Formula; Space group; observed; Method; Volume per atom [Å³ per atom]
K2ReNCl4; P4mm; -; rev-vdW-DF2; 25.2
ZrBe; Pm-3m; -; DFT (r2SCAN); 15.8
LaCo2Ge2; I4/mmm; -; DFT (r2SCAN); 17.4
defect chalcopyrite CdAl2Te4; I-4; -; DFT (r2SCAN); 33.1
CsBaInI4; P212121; -; DFT (r2SCAN); 47.6
Na2Zn5Sc2S9; P3m1; -; DFT (r2SCAN); 19.9
LiSrSb; Pnma; volume 27.29 Å³/atom (diffraction); HSE06+D3; 25.3
BaMnAsF; P4/nmm; -; DFT (r2SCAN); 21.9